Computed values

Q: What does r2SCAN give for Na2Tl5 [P4/mbm]?
A: The volume is 28.7 Å³ per atom.

Task: estimate the PBE result for CsNaCl2 [R-3m].
Answer: volume 32.5 Å³ per atom

Task: estimate the r2SCAN result for Y5Cd4 [I4/mmm].
Answer: volume 27.0 Å³ per atom

Q: What does r2SCAN give for Cs2ThI3Cl3 [P1]?
A: The volume is 43.7 Å³ per atom.

Experimentally, Eu2SiO4 (Pnma) has a volume of 14.10 Å³/atom (diffraction).
Q: What does r2SCAN give for Eu2SiO4 [C2221]?
A: The volume is 14.5 Å³ per atom.

Q: What does r2SCAN give for Mo4NiP [P4/mcc]?
A: The volume is 13.9 Å³ per atom.

Task: estimate the r2SCAN result for CsCr3S3 [P63/m].
Answer: volume 23.6 Å³ per atom

Q: What does r²SCAN+rVV10 give for Cs2KZn3As3 [P-6m2]?
A: The volume is 28.6 Å³ per atom.

Task: estimate the r²SCAN+U result for LuCrF6 [Imma].
Answer: volume 20.0 Å³ per atom

Task: estimate the HSE06 result for K3AlH6 [Fm-3m].
Answer: volume 15.4 Å³ per atom

Measurements on Sr2B2O5 (P21/c) find a volume of 13.58 Å³/atom (diffraction).
Task: estimate the r2SCAN result for Sr2B2O5 [P-1].
Answer: volume 14.0 Å³ per atom

Experimentally, MgTiO3 (R-3) has a volume of 10.25 Å³/atom (diffraction).
Q: What does r²SCAN+rVV10 give for LiNbO3-type MgTiO3?
A: The volume is 10.1 Å³ per atom.

Task: estimate the rev-vdW-DF2 result for HfBeC [P63/mmc].
Answer: volume 10.0 Å³ per atom

Q: What does PBE give for K2CrS2 [Cmc21]?
A: The volume is 26.3 Å³ per atom.

Task: estimate the r²SCAN+D4 result for Cl2·H2O [P21].
Answer: volume 16.5 Å³ per atom

Task: estimate the r²SCAN+rVV10 result for HgCd3Te4 [P-43m].
Answer: volume 34.6 Å³ per atom

Q: What does PBEsol give for BaZn2 [Imma]?
A: The volume is 24.4 Å³ per atom.

Task: estimate the r2SCAN result for Ra2CmNbO6 [Fm-3m].
Answer: volume 16.2 Å³ per atom

Q: What does r²SCAN+U+rVV10 give for Mn3W2Br12 [C2/m]?
A: The volume is 29.3 Å³ per atom.

Task: estimate the r2SCAN result for Li7Fe2N3 [P6/mmm].
Answer: volume 10.9 Å³ per atom

Q: What does r2SCAN give for Rh8IrAg3Zn12 [Cmmm]?
A: The volume is 13.8 Å³ per atom.

Q: What does r2SCAN give for FeGe10 [P-3m1]?
A: The volume is 21.8 Å³ per atom.

Q: What does r2SCAN give for LiMn2Sb2 [P-3m1]?
A: The volume is 23.9 Å³ per atom.

Task: estimate the r2SCAN result for Sc4Os7Si6 [Im-3m].
Answer: volume 15.1 Å³ per atom